compound & symmetry & case & theory & remark & energy of formation [eV/atom] & lab value \\
\hline
Pt2Mo-type MoNi₂ & - & - & MACE-MPA-0 (machine-learned potential) & - & -0.08 & - \\
orthorhombic AgGaOS & Pmm2 & - & vdW-DF-cx & - & -0.86 & - \\
monoclinic Hf₂ZrS₂Se₄ & Cm & - & MACE-MPA-0+D3(BJ) (machine-learned potential) & - & -1.47 & - \\
trigonal Ta₂Nb₂CN₃ & P3m1 & - & PET-OMat-S (machine-learned potential) & - & -0.98 & - \\
zinc-blende gallium nitride & F4̄3m & - & PET-OMat-S+D3(BJ) (machine-learned potential) & - & -0.62 & GaN (P63mc): formation enthalpy -37.7 kcal/mol (N2 equilibrium pressure) \\
monoclinic TaMoS₂Se₂ & Pm & atomically thin sheet, 1 layer & rev-vdW-DF2 & doubtful: it includes the strain energy of another functional's geometry & -0.83 & - \\
monoclinic ordered Ga₀.₅Al₀.₅As₀.₂₅P₀.₇₅ & Pm & - & SCAN & doubtful: it includes the strain energy of another functional's geometry & -0.57 & - \\
gallium antimonide & - & - & r²SCAN+D3(BJ) & doubtful: it includes the strain energy of another functional's geometry & -0.21 & formation enthalpy -41.9 kJ/mol \\
cubic Y₃ScPt₄Bi₄ & P4̄3m & - & GGA-PBEsol & - & -1.03 & - \\
SrSi2 & P-3m1 & - & GGA-PBE & doubtful: it includes the strain energy of another functional's geometry & -0.36 & SrSi2 (I41/amd): formation enthalpy -120.9 kJ/mol (298 K, Knudsen effusion mass spectrometry and weight loss) \\
Li2VO2F & C2/m & - & r²SCAN & - & -2.67 & - \\
LiPd2BiO4 & P4/nmm & - & SevenNet-0 (machine-learned potential) & - & -1.05 & - \\
CsCl-type AuMg & - & - & PET-OMat-S (machine-learned potential) & - & -0.62 & - \\
monoclinic ordered W₀.₅Mo₀.₅Se₂ & C2/m & atomically thin sheet, 1 layer & PBE+D3(BJ) & - & -0.51 & - \\
rhombohedral ordered Sn₀.₇₅Ge₀.₂₅Te & R3m & - & PET-OMAD-S (machine-learned potential) & - & -0.23 & - \\
monoclinic ordered SnZr₀.₅Ti₀.₅S₄ & P2/m & - & PBE+D3(BJ) & - & -0.98 & - \\